rhombohedral SnSrSe2 [R-3m]
functional: DFT-PBE
unit-cell parameter a: 4.390 Å
c: 21.58 Å
mass per unit volume: 5.040 g/cm³
average nearest-neighbor distance: 3.097 Å

rhombohedral ordered K0.5Li0.5TaO3 [R32], under 4 GPa pressure
functional: SevenNet-0 (machine-learned potential)
cell volume per atom: 12.0 Å³ per atom

tetragonal CuNiRh [I4mm]
functional: SevenNet-0 (machine-learned potential)
E_f: 0.05 eV per atom

tetragonal ZnPdSrGe2 [I-4m2], uniaxial strain ∥ [100]: +1.5%
functional: DFT-PBEsol
cell volume per atom: 19.6 Å³ per atom

monoclinic Ni5PtMn6 [P2/m], (010) plane strained biaxially by -1.2%
functional: DFT-PBE
cell volume per atom: 12.9 Å³ per atom

Ga4Se3S [P3m1]
functional: PBE+D3(BJ)
cell volume per atom: 23.8 Å³ per atom

trigonal ordered NbS0.75Se1.25 [P3m1], ε_biax = +3% in the (0001) plane, all other strains zero
functional: GFN1-xTB (tight binding)
E(ε) − E(0): 13.34 meV per atom
mean in-plane stress (negative in compression): 3.679 GPa

trigonal ordered Cd0.5Hg0.5S0.5Te0.5 [P3m1], (0001) plane strained biaxially by -0.5%
functional: PBE0
remark: doubtful: the run may have ended in a false, metastable or unconverged electronic or spin state
calculated band gap: 0.68 eV

orthorhombic PbSi3C2Ge2 [Amm2], under 10 GPa pressure
functional: MS2
density of states within about 0.2 eV of the Fermi energy: 0.209 states/eV per atom

ilmenite CdTiO3 [R-3]
functional: DFT-PBEsol
total (electronic + ionic) dielectric constant: 21.6
lab value: static permittivity 27 (powder, in the basal plane, infrared reflectance)

monoclinic VHf2N3 [P2/m], (001) plane strained biaxially by -1.2%
functional: DFT-PBEsol
magnetic moment: 0.19 μB/atom

cubic MgO [Fm-3m], (111) plane strained biaxially by -0.8%
functional: HSE06@PBE
calculated min. direct gap: 6.352 eV
lab value: unstrained MgO (Fm-3m): band gap 7.67 eV (ground-state structure, not zinc-blende)

orthorhombic NiSi [Pnma]
functional: DFT-PBE
cell volume per atom: 12.3 Å³ per atom
lab value: volume 12.15 Å³/atom (diffraction)

monoclinic AgAl [C2/m], (100) plane strained biaxially by -1%
functional: EAM (force field)
E(ε) − E(0): 1.773 meV per atom
mean in-plane stress (negative in compression): -1.776 GPa

orthorhombic Al2ScLaO6 [Imm2], under 4.5 GPa pressure
functional: MACE-MPA-0 (machine-learned potential)
cell volume per atom: 10.3 Å³ per atom

W3MoS4Te4 [Pm], +3% uniaxial strain along [010]
functional: DFT (LDA)
density of states within about 0.4 eV of the Fermi energy: 0.321 states/eV per atom
E(ε) − E(0): 8.823 meV per atom
axial stress under uniaxial loading (tensile positive): 4.109 GPa

tetragonal TaAlO4 [P-4m2]
functional: DFT-PBE
calculated band gap: 3.00 eV

orthorhombic tridymite (SiO2) [C2221], +1% uniaxial strain along [010]
functional: HSE06@PBE
calculated min. direct gap: 7.330 eV
lab value: unstrained SiO2 (P42/mnm): optical gap 8.75 eV (single crystal, 290 K, optical absorption threshold)

hexagonal AlLuSc2O6 [P-6m2]
functional: DFT-HSE06
calculated band gap: 5.31 eV

tetragonal Ni9PtFeMn [P4mm]
functional: DFT-PBE
unit-cell parameter a: 3.593 Å
c: 10.77 Å
mass per unit volume: 9.960 g/cm³
average nearest-neighbor distance: 2.512 Å
min. Mn–1NN distance: 2.527 Å
distance from Mn to its farthest first-shell neighbor: 2.540 Å

tetragonal Pt3Co3Mn2 [P-4m2]
functional: DFT-PBE
density of states within about 0.2 eV of the Fermi energy: 1.363 states/eV per atom
spin polarisation near the Fermi level: -7.60 %
largest local magnetic moment (spin contribution): 3.394 Bohr magnetons

NbSiC2 [P3m1]
functional: DFT-PBEsol
density of states within about 0.4 eV of the Fermi energy: 0.411 states/eV per atom

orthorhombic SnHfO4 [Cmmm], (010) plane strained biaxially by +0.8%
functional: DFT-PBEsol
distance from Sn to its farthest first-shell neighbor: 2.094 Å
(010) out-of-plane strain: -0.250 %

cubic TiZnNi2 [Fm-3m]
functional: DFT (LDA)
cell volume per atom: 11.8 Å³ per atom

hexagonal K3ClBr2 [P-6m2], using the Tl3ClBr2 cell parameters
functional: DFT-PBEsol
average nearest-neighbor distance: 3.223 Å
⟨dNN⟩ (K site, 6-fold coordination): 3.242 Å

tetragonal CuPr2O4 [I4/mmm]
functional: SCAN
magnetic moment: 0.52 μB/atom

orthorhombic AlGa2As2Sb [Imm2], uniaxial strain ∥ [100]: -0.75%
functional: DFT-PBEsol
cell volume per atom: 24.6 Å³ per atom

Sn4S7Se [R3m]
functional: PBE0@PBE
calculated band gap: 2.42 eV

R8 Si, (0001) plane strained biaxially by -1%
functional: DFT-PBE
lowest q = 0 optical phonon frequency ν_opt (minus sign if imaginary): 124.5 cm^-1

tetragonal Ga3P2Bi [I-4m2]
functional: DFT-PBE
remark: without LO-TO splitting
highest optical phonon frequency at Γ: 323 cm^-1

Ga2AlP2As [P3m1]
functional: DFT-PBE
E_f: -0.46 eV per atom

monoclinic Ge2SiN4 [P2_1/m], uniaxial strain ∥ [100]: -2%
functional: DFT-PBEsol
E(ε) − E(0): 3.442 meV per atom
axial stress under uniaxial loading (tensile positive): -4.290 GPa